Computed values

In the lab, KLaPdO3 (C2/m) shows a volume of 15.97 Å³/atom (294 K, diffraction). With r2SCAN meta-GGA, we obtain for KLaPdO3 (C2/m) an average volume per atom of 16.0 Å^3/atom.
With r2SCAN with the RPA's correction, we obtain for the neutral oxygen vacancy in ordered Mg0.125Zn0.875O (Cm) a V_O formation energy (RPA-corrected) of 4.38 eV.
With r2SCAN+rVV10, we obtain for FeTa2S6 (P-31m) (remark: the magnetic order is undecided) a largest atom-resolved magnetic moment of 3.52 μB, a saturation magnetic polarisation J_s of 0.00 T, a spin polarization ratio at the Fermi energy (absolute value) of 0.00 % and an energy advantage of parallel spin alignment over the best alternative arrangement of -1 meV per magnetic atom.
With r2SCAN meta-GGA, we obtain for Ti2Co7 (Fmmm) a ΔH_f of -0.15 eV per atom.
With HSE06 hybrid DFT, we obtain for perovskite YCrO3 a ΔH_f of -3.08 eV per atom.
Calculations on the neutral nitrogen vacancy in CaTaN2 (R-3m) with r2SCAN meta-GGA yield a total magnetic moment difference (cell with one vacancy minus perfect cell) of 0.00 μB.
Calculations on Nb5Te (P2/m) (nonmagnetic calculation) with r2SCAN+rVV10 yield a ρ_calc of 8.92 g/cm^3, a cohesion energy of 6.18 eV per atom and a DOS(E_F) of 0.56 per eV per atom.
With r2SCAN+U, we obtain for Zn2FeInTi2(PO4)6 (R3) a K_0 of 137 GPa.
With HSE06 hybrid DFT, we obtain for Cu2BeGeTe4 (I-42m) a computed E_g of 0.14 eV.
With HSE06 hybrid DFT, we obtain for Rb2SnP2 (Ibam) a computed direct gap E_g^dir of 2.27 eV, a computed E_g^SOC of 1.98 eV, a ρ_calc of 3.40 g/cm^3 and an energy relative to the most stable decomposition products of -4 meV/atom.
Calculations on RuPt2 (Immm) with r2SCAN meta-GGA yield a ρ_calc of 18.41 g/cm^3, an energy relative to the most stable decomposition products of 46 meV/atom, a cohesion energy of 5.86 eV per atom and a DOS(E_F) of 1.24 per eV per atom.
With r2SCAN meta-GGA, we obtain for Ti4AgGaC2 (P63/mmc) a ρ_calc of 5.88 g/cm^3, an energy relative to the most stable decomposition products of 49 meV/atom, a cohesion energy of 5.65 eV per atom and a DOS(E_F) of 0.51 per eV per atom.